A15 Ti3Ir (space group Pm-3n), +1.2% biaxial strain in the (001) plane | DFT-PBEsol (remark: without LO-TO splitting) | maximum zone-center phonon frequency (no LO-TO splitting): 330 cm^-1
TaS2 (tantalum(IV) sulfide) (space group R-3m), -0.8% biaxial strain parallel to (0001) | HSE06+D3(BJ) (remark: without LO-TO splitting) | maximum zone-center phonon frequency (no LO-TO splitting): 406 cm^-1; vs observed: unstrained TaS2 (2H, P63/mmc): highest zone-centre phonon 404 cm⁻¹ (single crystal, 300 K, Raman spectroscopy)
NaSr2AcTe2Se2 (space group P2/m), +3% uniaxial strain along [010], other dimensions held | DFT-r2SCAN (remark: without LO-TO splitting) | maximum zone-center phonon frequency (no LO-TO splitting): 164 cm^-1
CuPd2Sn4 (space group R-3m), strained +1.8% in shear between [0001] and [1-100] | DFT-PBEsol (remark: without LO-TO splitting) | maximum zone-center phonon frequency (no LO-TO splitting): 222 cm^-1
Ag2CO3 (space group P21/m) | DFT-r2SCAN (remark: without LO-TO splitting) | maximum zone-center phonon frequency (no LO-TO splitting): 1515 cm^-1
PdRuSc2 (space group P4/mmm) | HISS (remark: without LO-TO splitting) | maximum zone-center phonon frequency (no LO-TO splitting): 342 cm^-1
BiNY2 (space group P4/nmm) | DFT-HSE06 (remark: without LO-TO splitting) | maximum zone-center phonon frequency (no LO-TO splitting): 509 cm^-1
SrFeCoSi2 (space group I-4m2), +2.25% biaxial strain in the (001) plane, other dimensions held | DFT-PBEsol (remark: without LO-TO splitting) | maximum zone-center phonon frequency (no LO-TO splitting): 395 cm^-1
L12 AgPt3, [001] axis strained uniaxially by +0.8% | PET-OMat-S (machine-learned potential) (remark: without LO-TO splitting) | maximum zone-center phonon frequency (no LO-TO splitting): 186 cm^-1
AsGa2InN2 (space group Imm2), -1.5% biaxial strain parallel to (001) | DFT-r2SCAN (remark: without LO-TO splitting) | maximum zone-center phonon frequency (no LO-TO splitting): 558 cm^-1
AgCNS (space group Pnnm), -1.5% biaxial strain in the (001) plane | DFT-r2SCAN (remark: without LO-TO splitting) | maximum zone-center phonon frequency (no LO-TO splitting): 2178 cm^-1; vs observed: unstrained AgCNS (C2/c): highest zone-centre phonon 2150 cm⁻¹ (powder, Raman)
BC8 silicon, uniaxial ε_[001] = +3%, ε_⊥ = 0 | DFT-r2SCAN (remark: without LO-TO splitting) | maximum zone-center phonon frequency (no LO-TO splitting): 447 cm^-1; vs observed: unstrained Si (diamond, Fd-3m): highest zone-centre phonon 520.2 cm⁻¹ (single crystal, 298 K, Raman scattering)
C2LiSe2 (space group C2/m) | DFT-PBEsol (remark: without LO-TO splitting) | maximum zone-center phonon frequency (no LO-TO splitting): 1427 cm^-1
Ag5Hf (space group P4/mmm), +2% biaxial strain parallel to (001) | MACE-MPA-0 (machine-learned potential) (remark: without LO-TO splitting) | maximum zone-center phonon frequency (no LO-TO splitting): 147 cm^-1
HfMo3V2 (space group Cmmm) | DFT-PBEsol (remark: without LO-TO splitting) | maximum zone-center phonon frequency (no LO-TO splitting): 266 cm^-1
IrN2 (iridium pernitride) (space group P21/c), +1.2% biaxial strain parallel to (010) | DFT-PBEsol (remark: without LO-TO splitting) | maximum zone-center phonon frequency (no LO-TO splitting): 845 cm^-1
Cu3Au-type HfPt3 | optB88-vdW (remark: without LO-TO splitting) | maximum zone-center phonon frequency (no LO-TO splitting): 161 cm^-1
CdLa2PbO6 (space group R3) | DFT-r2SCAN (remark: without LO-TO splitting) | maximum zone-center phonon frequency (no LO-TO splitting): 546 cm^-1
AgCuGePbS3Se (space group P1) | DFT-r2SCAN (remark: without LO-TO splitting) | maximum zone-center phonon frequency (no LO-TO splitting): 384 cm^-1
O6ScTaZr (space group P42nm), -1.2% biaxial strain parallel to (001) | MACE-MPA-0+D3(BJ) (machine-learned potential) (remark: without LO-TO splitting) | maximum zone-center phonon frequency (no LO-TO splitting): 829 cm^-1
Ca2Ir (space group Fm-3m) | PET-OMAD-S (machine-learned potential) (remark: without LO-TO splitting) | maximum zone-center phonon frequency (no LO-TO splitting): 209 cm^-1
RuTa5 (space group Cmmm), [100] axis strained uniaxially by +3% | DFT-PBEsol (remark: without LO-TO splitting) | maximum zone-center phonon frequency (no LO-TO splitting): 200 cm^-1
CuKO (space group I4/mmm), -3% biaxial strain parallel to (001) | SevenNet-l3i5 (machine-learned potential) (remark: without LO-TO splitting) | maximum zone-center phonon frequency (no LO-TO splitting): 606 cm^-1
In3GaSbPAs2 (space group Cm) | DFT (LDA) (remark: without LO-TO splitting) | maximum zone-center phonon frequency (no LO-TO splitting): 318 cm^-1